First-principles data

cubic RuTiTe (space group F-43m) by AM05 -> computed band gap 0.73 eV
tetragonal Mg$_3$BN$_3$ (space group P4/mmm), uniaxially strained by -2.4% along [001] by DD-r2SCANH -> computed band gap 1.55 eV
tetragonal Pd$_2$Fe$_2$Cr (space group I4/mmm), at p = 4.5 GPa by GGA-PBEsol (remark: doubtful) -> computed band gap 0.00 eV
monoclinic CdSr$_2$I$_6$ (space group C2/m) by vdW-DF3-opt1 -> computed band gap 2.12 eV
rhombohedral Al$_5$P$_3$BiSb (space group R3m), +5.4% shear deformation between [1-100] and [0001] by TASK -> computed band gap 0.24 eV
triclinic Ti$_2$Sr$_2$Ba$_2$Se$_7$S (space group P1) by WC -> computed band gap 1.75 eV
tetragonal Ru$_2$VMg (space group P4/mmm) by PBEsol+SOC -> computed band gap 0.00 eV
triclinic Bi$_2$CdZn$_3$P$_2$N$_8$ (space group P1) by HSE -> computed band gap 2.06 eV
tetragonal Al$_4$GaAs$_5$ (space group I-4m2) by HSE -> computed band gap 2.07 eV
orthorhombic VRuHfN$_3$ (space group Imm2) by HSE -> computed band gap 0.00 eV
monoclinic SnSrO$_3$ (space group C2/m), cell parameters taken from CaSnO$_3$ by GW (G0W0 from r2SCAN) -> computed band gap 4.39 eV; vs experiment: unstrained SnSrO3 (Pnma): band gap = 3.88 eV (powder, optical absorption edge)
triclinic SiAsS (space group P-1), +2.4% uniaxial deformation along [100], cell otherwise fixed by r2SCAN+D3(BJ) -> computed band gap 1.37 eV
tetragonal Zn$_4$Au (space group I4/mmm) by HSE -> computed band gap 0.00 eV
hexagonal Al$_3$Sc$_4$ (space group P6/mmm) by r2SCAN+rVV10 -> computed band gap 0.00 eV
tetragonal Ru$_3$WTi$_4$ (space group P4/mmm) by HSEsol -> computed band gap 0.00 eV
monoclinic ScSbO$_4$ (space group C2/m) by r2SCANh+SOC -> computed band gap 4.52 eV
inverse spinel SnCd$_2$O$_4$ (space group Imma) by BLYP -> computed band gap 0.44 eV
trigonal Ru$_2$BaO$_6$ (space group P-31m), cell parameters taken from CaRu$_2$O$_6$ by HISS -> computed band gap 0.00 eV
orthorhombic SnSiO$_4$ (space group Cmmm), (001) in-plane biaxial strain of -1.5% by HSE -> computed band gap 4.39 eV
rhombohedral ZrPbO$_3$ (space group R3m) by HSE12s -> computed band gap 4.33 eV
hexagonal diamond Si (space group P63/mmc) by r²SCAN -> computed band gap 0.62 eV; vs experiment: band gap = 1.2 eV (4-layer polytype, optical transmission)
orthorhombic CaS$_3$ (space group Aea2) by HSE -> computed band gap 1.96 eV
zincblende MgSe, biaxially strained by +3% in the (110) plane, cell otherwise fixed by rSCAN -> computed band gap 2.92 eV; vs experiment: unstrained MgSe (zinc blende, F-43m): band gap = 4.05 eV (300 K)
Pt2In2B (space group Immm) by HSE -> computed band gap 0.00 eV